Calculated properties

When triclinic Bi₃O₄HF₂ (space group P1, no. 1) is calculated with G0W0 with spin-orbit coupling, the computed VBM–CBM gap is 4.35 eV.
When orthorhombic AgCsCl₂ (space group Cmcm, no. 63) is calculated with DD-r²SCANH with spin-orbit coupling, the computed VBM–CBM gap is 5.38 eV. As measured, AgCsCl2 (Cmcm) has a band gap of 4.17 eV (powder, UV-vis absorption).